[GGA-PBEsol] In₅GaSe₆, isolated sheet, +2% biaxial strain in its plane: energy relative to the unstrained cell = 5.130 meV/atom, mean in-plane stress, positive in tension = 1.367 N/m
[GGA-PBEsol] cubic Ba₂TiRuO₆ (space group Fm-3m), started as Fm-3m: density of states at the Fermi level = 0.231 states/eV per atom, spin polarisation near the Fermi level = -98.52 %, largest spin moment on one atom = 1.052 μB
[r²SCAN] cubic PtCoSi (space group F-43m): density of states within about 0.2 eV of the Fermi level = 0.438 states/eV per atom, mean Fermi velocity = 6.623 10⁵ m/s
[PBE0@PBE] orthorhombic Sr₂CaWO₆ (space group Pmmn): calculated band gap = 5.35 eV; vs experiment: Sr2CaWO6 (P21/c): optical gap 3.6 eV (at room temperature, from the onset of optical absorption)
[Stillinger-Weber (force field)] Zn2SeTe (space group P3m1): bulk modulus = 78 GPa
[rev-vdW-DF2] rhombohedral Pb₃P₂O₈, +1% biaxial strain in the (11-20) plane: electron effective mass = 0.55 electron masses
[GGA-PBEsol] hexagonal Zr₄InAlN₂ (space group P-6m2), +2% biaxial strain in the (0001) plane, other dimensions held: mean distance to the nearest neighbour = 2.472 Å, shortest distance from Al to its first shell of neighbours = 3.003 Å, longest distance from Al to its first shell of neighbours = 3.311 Å
[PBE0] rhombohedral TaNb₂N₃ (space group R32) (remark: doubtful: the k-points may have missed a band edge, or a crossing of bands): calculated band gap = 0.64 eV